Calculated properties

crystal; space group; case; method; calculated band gap [eV]; lab value
In2Ga2SSe3; P3m1; at 1 GPa; PBE+D3(BJ); 0.52; -
Ti5Ga4; P63/mcm; -; LAK; 0.00; -
FeNi3Si2; P-3m1; -; LAK; 0.00; -
ordered Hf0.5Zr0.5S2; I41/a; -; PBE; 1.07; -
Li2AsBiO6; R3; -; PBE; 1.77; -
WMoSSe3; P3m1; -; rev-vdW-DF2; 0.78; -
disodium hexachlorostannate (Na2SnCl6); Fm-3m; -; TPSS; 2.64; -
BaBrI; F-43m; on the lattice of BaClI; SCAN; 4.46; unstrained BaBrI (Pnma): band gap 5.58 eV (measured exciton peak)
Ta2NbW2C5; C2/m; +1.5% uniaxial strain along [001], other dimensions held; PBEsol; 0.00; -
SnSSe; C2/m; -; LDA; 0.58; SnSSe (alloy, P-3m1): band gap 1.59 eV (nanostructure, diffuse reflectance)
Zn4InScO7; P63/mmc; on the lattice of Zn4InGaO7; LDA; 1.19; -
La3TiO6; P3m1; -; PBE; 0.00; -
ordered Sc0.25Al0.75N; Pm-3m; at 4 GPa; PBE0; 4.14; -
LiBaPrTeO6; F-43m; -; PBE; 0.00; -
In2Ga2AlP5; F222; -; PBEsol+D3(BJ); 1.30; -
Pb2SSe; P4/mmm; -2.4% biaxial strain in the (001) plane; PBEsol; 0.00; unstrained PbS0.5Se0.5 (alloy, Fm-3m): band gap 0.33 eV (300 K)
Li4SnSiP4; Amm2; -; LDA; 0.00; -
rhombohedral cesium trichlorogermanate; R3m; -; LDA; 0.60; -
BaSrF2Cl2; Imma; -; PW91; 5.68; -
InGa2P3; Cm; -; HSE06@PBE; 1.91; -
ordered Si0.5Ge0.5; C2/c; -; GFN1-xTB (tight binding); 0.31; Si0.5Ge0.5 (alloy, amorphous): optical gap 1.45 eV (film, hydrogenated a-Si,Ge:H, about 50 at.% Ge, glow discharge, Tauc plot)
Ba2ZnWO6; Fm-3m; +1.2% uniaxial strain along [110]; LDA; 2.90; -
Y2Al3B3N8; Pm; on the lattice of In2Al3B3N8; LDA; 1.23; -
ordered Cs0.5K0.5; Pm-3m; -3% biaxial strain in the (001) plane; LAK; 0.00; -